Relaxed structures from a DFT study of interstitial Ni in AlP (F-43m)

They can include metastable forms and reference structures, such as a clean host or a free molecule. Learned potentials proposed many of the starting structures, and made any amorphous part.

A periodic cell (Al27NiP27), relaxed in DD-RSH-CAM:
55
Lattice="-8.2175 0 8.2175 0 8.2175 8.2175 -8.2175 8.2175 0" pbc="T T T"
Al -8.216 10.92 2.716
P -4.099 4.098 4.1
P -6.837 6.839 4.101
P -9.576 9.567 4.103
Al -5.467 0.009 5.47
Al -5.469 5.465 5.472
Al 0 5.469 5.469
Al -8.202 8.204 5.477
Al -10.943 10.944 5.468
P -6.839 4.099 6.842
P -9.58 6.84 6.841
P -4.099 6.84 6.84
P -12.31 9.582 6.844
P -6.836 9.586 6.839
P -9.574 12.316 6.841
Al -13.682 5.466 8.217
Al -8.208 5.47 8.211
Al -10.943 8.207 8.211
Al -5.473 8.204 8.208
Al -13.683 10.948 8.212
Al -8.206 10.944 8.209
Al -2.71 10.919 8.221
Al -10.951 13.679 8.208
Al -8.207 16.416 8.211
P -9.573 4.095 9.579
P -12.312 6.842 9.58
P -6.84 6.841 9.582
P -15.049 9.566 9.574
P -9.578 9.582 9.579
P -4.098 9.567 9.581
P -12.318 12.318 9.587
P -6.837 12.315 9.575
P -9.572 15.042 9.577
Al -10.946 5.464 10.948
Al -8.209 8.209 10.946
Al -5.466 10.944 10.945
Al -10.934 16.416 10.939
Al -13.679 8.205 10.955
Al -10.948 10.946 10.951
Al -13.687 13.681 10.954
Al -8.203 13.677 10.954
P -9.579 6.843 12.313
P -12.32 9.588 12.321
P -6.842 9.582 12.313
P -15.087 12.319 12.301
P -9.583 12.317 12.32
P -12.32 15.078 12.318
Ni -13.616 13.567 13.64
Al -10.952 8.206 13.682
Al -8.208 10.948 13.686
Al -13.686 10.962 13.687
Al -10.951 13.683 13.69
P -15.047 15.063 15.048
P -9.57 9.566 15.051
P -12.297 12.312 15.088

A periodic cell (Al27NiP27), relaxed in DD-RSH-CAM with forces of up to 0.20 eV/Å left:
55
Lattice="-8.2175 0 8.2175 0 8.2175 8.2175 -8.2175 8.2175 0" pbc="T T T"
Al -2.701 2.691 0.019
Al -5.452 5.456 0.062
Al -0.016 2.693 2.705
Al -8.204 5.464 2.739
Al -2.733 5.459 2.733
P -4.098 4.099 4.101
P -6.834 6.84 4.102
P -9.576 9.57 4.099
Al -5.452 0.037 5.459
Al -10.914 5.457 5.458
Al -5.465 5.465 5.471
Al -0.064 5.46 5.457
Al -8.204 8.2 5.471
Al -2.741 8.206 5.465
Al -10.952 10.936 5.464
Al -5.462 10.92 5.471
P -6.836 4.097 6.84
P -9.574 6.842 6.843
P -4.099 6.843 6.839
P -6.846 9.576 6.847
P -9.593 12.312 6.843
P -12.312 9.583 6.851
Al -8.202 5.464 8.206
Al -10.942 8.21 8.213
Al -5.468 8.2 8.207
Al -13.681 10.946 8.211
Al -8.208 10.949 8.21
Al -10.954 13.682 8.207
Al -8.219 16.419 8.221
P -9.574 4.1 9.577
P -6.842 6.842 9.58
P -12.304 6.854 9.592
P -15.048 9.566 9.577
P -9.572 9.587 9.573
P -4.099 9.572 9.577
P -12.308 12.314 9.575
P -6.843 12.311 9.597
P -9.567 15.048 9.569
Al -8.211 8.212 10.945
Al -2.706 8.215 10.922
Al -13.667 13.676 10.917
Al -13.677 8.205 10.962
Al -10.953 10.95 10.956
Al -5.46 10.937 10.955
P -9.592 6.855 12.304
P -12.318 9.59 12.322
P -6.849 9.584 12.316
P -15.101 12.309 12.298
P -9.571 12.313 12.31
P -12.298 15.104 12.302
Ni -13.621 13.598 13.642
Al -8.207 10.946 13.686
P -9.572 9.566 15.05
P -12.292 12.306 15.103
P -15.056 15.049 15.056

A periodic cell (Al27NiP27, charge +4, net moment 4 μB), relaxed in DD-RSH-CAM with forces of up to 0.15 eV/Å left:
55
Lattice="-8.2175 0 8.2175 0 8.2175 8.2175 -8.2175 8.2175 0" pbc="T T T"
Al -0.043 0.048 0.057
Al -2.711 2.714 0.051
Al -5.499 5.497 0.133
Al -2.707 0.049 2.716
Al -0.055 2.714 2.708
Al -5.499 2.761 2.743
Al -2.77 5.486 2.749
Al -8.228 5.496 2.76
Al -5.502 8.231 2.76
P -4.117 4.105 4.14
P -6.862 6.85 4.123
P -9.6 9.601 4.13
Al -5.482 0.114 5.499
Al -8.237 2.763 5.481
Al -2.748 2.755 5.503
Al -10.852 5.499 5.487
Al -5.504 5.492 5.478
Al -0.12 5.494 5.505
Al -8.226 8.233 5.485
Al -2.768 8.227 5.484
Al -5.492 10.86 5.492
P -6.849 4.106 6.87
P -4.117 6.841 6.871
P -9.579 6.876 6.877
P -12.319 9.605 6.876
P -6.876 9.578 6.875
P -9.608 12.317 6.879
Al -5.478 2.755 8.231
Al -8.23 5.488 8.213
Al -2.747 5.488 8.233
Al -10.966 8.238 8.24
Al -5.495 8.226 8.214
Al -8.238 10.964 8.239
P -9.599 4.136 9.604
P -12.325 6.875 9.623
P -6.871 6.869 9.586
P -15.065 9.602 9.598
P -9.601 9.59 9.604
P -4.129 9.596 9.605
P -12.318 12.317 9.587
P -6.883 12.319 9.616
P -9.599 15.064 9.598
Al -5.476 5.495 10.857
Al -8.243 8.236 10.953
Al -10.967 10.964 10.967
P -9.618 6.868 12.334
P -12.329 9.577 12.326
P -6.871 9.609 12.337
P -15.092 12.32 12.321
P -9.589 12.319 12.32
P -12.318 15.083 12.326
Ni -13.714 13.704 13.696
P -9.598 9.593 15.077
P -12.324 12.328 15.101
P -15.088 15.082 15.096

A periodic cell (Al27NiP27, charge +3, net moment 3 μB), relaxed in DD-RSH-CAM with forces of up to 0.11 eV/Å left:
55
Lattice="-8.2175 0 8.2175 0 8.2175 8.2175 -8.2175 8.2175 0" pbc="T T T"
Al -0.054 0.052 0.056
Al -2.702 2.715 0.062
Al -5.501 5.495 0.134
Al -2.714 0.055 2.708
Al -0.064 2.714 2.704
Al -5.487 2.761 2.763
Al -8.225 5.494 2.76
Al -2.765 5.491 2.767
Al -5.501 8.23 2.765
P -4.126 4.114 4.129
P -6.858 6.846 4.124
P -9.6 9.597 4.133
Al -5.491 0.117 5.494
Al -8.22 2.76 5.492
Al -2.761 2.759 5.492
Al -10.849 5.498 5.482
Al -5.491 5.497 5.495
Al -0.129 5.495 5.503
Al -8.22 8.228 5.482
Al -2.758 8.23 5.501
Al -5.495 10.856 5.491
P -6.856 4.109 6.859
P -4.119 6.847 6.86
P -9.581 6.873 6.876
P -12.321 9.604 6.879
P -6.876 9.575 6.876
P -9.615 12.314 6.879
Al -5.489 2.758 8.224
Al -8.214 5.494 8.215
Al -2.756 5.493 8.226
Al -10.966 8.236 8.24
Al -5.482 8.227 8.219
Al -8.236 10.966 8.239
P -9.599 4.143 9.598
P -12.328 6.87 9.624
P -6.875 6.871 9.581
P -15.067 9.599 9.602
P -9.598 9.586 9.601
P -4.135 9.599 9.596
P -12.319 12.313 9.586
P -6.878 12.314 9.62
P -9.601 15.064 9.602
Al -5.482 5.494 10.849
Al -8.234 8.237 10.967
Al -10.962 10.963 10.966
P -9.619 6.869 12.326
P -12.325 9.575 12.328
P -6.876 9.607 12.323
P -15.094 12.321 12.32
P -9.585 12.314 12.323
P -12.323 15.081 12.326
Ni -13.709 13.699 13.7
P -9.6 9.6 15.07
P -12.324 12.323 15.099
P -15.089 15.08 15.094

A periodic cell (Al27NiP27, charge +2), relaxed in DD-RSH-CAM with forces of up to 0.21 eV/Å left:
55
Lattice="-8.2175 0 8.2175 0 8.2175 8.2175 -8.2175 8.2175 0" pbc="T T T"
Al -0.067 0.067 0.043
Al -2.716 2.721 0.051
Al -5.495 5.488 0.115
Al -2.695 0.068 2.716
Al -0.044 2.724 2.708
Al -5.486 2.755 2.767
Al -8.212 5.488 2.766
Al -2.767 5.481 2.763
Al -5.495 8.212 2.761
P -4.123 4.119 4.128
P -6.853 6.856 4.126
P -9.582 9.606 4.146
Al -5.487 0.129 5.488
Al -8.22 2.756 5.495
Al -2.761 2.755 5.49
Al -10.85 5.479 5.493
Al -5.49 5.483 5.492
Al -0.137 5.475 5.49
Al -8.21 8.211 5.494
Al -2.772 8.21 5.492
Al -5.49 10.876 5.496
P -6.857 4.12 6.856
P -9.582 6.87 6.878
P -4.129 6.855 6.861
P -12.32 9.604 6.88
P -6.864 9.584 6.875
P -9.618 12.316 6.885
Al -5.494 2.755 8.217
Al -8.214 5.48 8.221
Al -2.769 5.489 8.222
Al -10.959 8.222 8.24
Al -5.485 8.214 8.226
Al -8.227 10.953 8.236
P -9.6 4.142 9.6
P -12.327 6.869 9.609
P -6.873 6.87 9.593
P -15.064 9.596 9.595
P -9.601 9.601 9.602
P -4.133 9.6 9.605
P -12.33 12.319 9.589
P -6.87 12.32 9.614
P -9.597 15.058 9.6
Al -5.481 5.494 10.866
Al -8.24 8.224 10.963
Al -10.972 10.954 10.971
P -9.618 6.871 12.324
P -12.336 9.585 12.33
P -6.88 9.604 12.322
P -9.583 12.318 12.32
P -12.319 15.062 12.345
P -15.085 12.334 12.356
Ni -13.721 13.783 13.703
P -9.614 9.603 15.054
P -12.327 12.333 15.074
P -15.096 15.062 15.079

A periodic cell (Al27NiP27, charge +2, net moment 2 μB), relaxed in DD-RSH-CAM with forces of up to 0.15 eV/Å left:
55
Lattice="-8.2175 0 8.2175 0 8.2175 8.2175 -8.2175 8.2175 0" pbc="T T T"
Al -0.058 0.06 0.057
Al -2.7 2.707 0.065
Al -5.5 5.492 0.143
Al -2.708 0.06 2.706
Al -0.066 2.709 2.7
Al -5.487 2.754 2.764
Al -8.221 5.493 2.768
Al -2.766 5.482 2.769
Al -5.496 8.217 2.767
P -4.124 4.117 4.125
P -6.853 6.855 4.127
P -9.597 9.601 4.137
Al -5.491 0.123 5.493
Al -8.217 2.756 5.497
Al -2.762 2.754 5.489
Al -10.844 5.494 5.483
Al -5.489 5.481 5.492
Al -0.135 5.492 5.502
Al -8.218 8.213 5.484
Al -2.764 8.211 5.5
Al -5.493 10.854 5.49
P -6.855 4.119 6.86
P -9.582 6.877 6.88
P -4.128 6.855 6.859
P -12.321 9.607 6.881
P -6.873 9.582 6.872
P -9.614 12.315 6.879
Al -5.495 2.753 8.221
Al -8.216 5.48 8.217
Al -2.759 5.491 8.218
Al -10.961 8.23 8.242
Al -5.485 8.216 8.219
Al -8.23 10.955 8.236
P -9.602 4.148 9.6
P -12.322 6.877 9.621
P -6.876 6.875 9.581
P -15.064 9.6 9.605
P -9.6 9.602 9.602
P -4.136 9.602 9.596
P -12.318 12.318 9.58
P -6.88 12.319 9.623
P -9.599 15.064 9.6
Al -5.481 5.489 10.844
Al -8.237 8.23 10.961
Al -10.967 10.956 10.968
P -9.615 6.878 12.322
P -12.325 9.582 12.331
P -6.879 9.608 12.322
P -15.094 12.328 12.321
P -9.584 12.316 12.324
P -12.321 15.084 12.32
Ni -13.711 13.72 13.706
P -9.604 9.601 15.061
P -12.322 12.332 15.098
P -15.093 15.083 15.1

A periodic cell (Al27NiP27), relaxed in HSE06 with forces of up to 0.12 eV/Å left:
55
Lattice="-8.2175 0 8.2175 0 8.2175 8.2175 -8.2175 8.2175 0" pbc="T T T"
Al -2.736 0.029 2.712
P -4.116 4.123 4.099
P -6.858 6.861 4.095
P -9.593 9.6 4.1
Al -2.749 2.746 5.47
Al -5.487 5.491 5.466
Al -0.006 5.487 5.48
Al -8.225 8.224 5.469
P -6.854 4.123 6.837
P -9.598 6.857 6.837
P -4.116 6.859 6.838
P -12.334 9.594 6.839
P -6.857 9.598 6.84
P -9.596 12.333 6.841
Al -8.24 0.027 8.215
Al -5.484 2.747 8.206
Al -8.222 5.491 8.207
Al -2.746 5.486 8.208
Al -10.965 8.225 8.207
Al -5.489 8.222 8.208
Al -8.227 10.963 8.21
Al -5.5 13.71 8.214
P -9.598 4.126 9.574
P -12.334 6.858 9.575
P -6.852 6.856 9.583
P -15.071 9.598 9.578
P -9.594 9.594 9.578
P -4.122 9.603 9.57
P -12.331 12.333 9.577
P -6.857 12.331 9.58
P -9.594 15.079 9.576
Al -8.235 2.745 10.935
Al -5.473 5.489 10.947
Al -13.701 8.225 10.947
Al -8.223 8.223 10.948
Al -10.962 10.963 10.944
Al -8.226 13.703 10.946
Al -10.964 5.491 10.95
Al -5.487 10.963 10.953
P -9.588 6.855 12.321
P -12.332 9.599 12.316
P -6.855 9.591 12.318
P -15.08 12.332 12.308
P -9.595 12.333 12.315
P -12.309 15.102 12.295
Ni -13.754 13.831 13.613
Al -10.964 8.222 13.683
Al -5.483 8.225 13.686
Al -13.708 10.96 13.683
Al -8.22 10.965 13.683
Al -10.961 13.712 13.672
P -9.6 9.603 15.049
P -12.342 12.351 15.05
P -15.089 15.097 15.077
Al -10.964 10.968 16.424

A periodic cell (Al27NiP27, charge +1, net moment 1 μB), relaxed in r2SCAN with forces of up to 0.27 eV/Å left:
55
Lattice="-8.2175 0 8.2175 0 8.2175 8.2175 -8.2175 8.2175 0" pbc="T T T"
Al -5.48 5.479 0.034
Al -0.028 2.701 2.708
Al -2.75 5.462 2.728
Al -5.488 8.194 2.733
P -4.124 4.106 4.092
P -6.859 6.838 4.1
P -9.604 9.571 4.111
Al -5.492 0.071 5.466
Al -2.756 2.742 5.461
Al -10.932 5.478 5.476
Al -5.492 5.466 5.466
Al -0.054 5.48 5.457
Al -8.228 8.192 5.47
Al -2.757 8.195 5.463
Al -5.489 10.881 5.466
P -6.866 4.106 6.835
P -4.127 6.841 6.832
P -12.329 9.599 6.847
P -6.872 9.568 6.843
P -9.602 12.321 6.832
P -9.604 6.847 6.853
Al -5.498 2.74 8.202
Al -8.233 5.461 8.206
Al -2.764 5.466 8.194
Al -10.963 8.224 8.215
Al -5.497 8.195 8.201
Al -0.027 8.227 8.222
Al -2.733 10.917 8.225
Al -8.226 10.955 8.199
P -9.6 4.093 9.577
P -12.321 6.85 9.577
P -6.881 6.848 9.574
P -15.066 9.569 9.572
P -9.601 9.61 9.573
P -4.136 9.57 9.576
P -12.344 12.32 9.573
P -6.861 12.322 9.576
P -9.601 15.037 9.574
Al -5.5 5.478 10.9
Al -8.242 8.224 10.934
Al -2.733 8.232 10.924
Al -10.976 10.954 10.949
Al -5.49 10.955 10.945
Al -8.222 13.683 10.957
P -9.599 6.85 12.297
P -12.331 9.569 12.305
P -6.876 9.596 12.301
P -15.082 12.295 12.316
P -9.603 12.32 12.318
P -12.357 15.056 12.327
Al -8.232 10.955 13.688
Ni -13.698 13.594 13.678
P -9.598 9.568 15.042
P -15.062 15.053 15.039
P -12.343 12.294 15.061
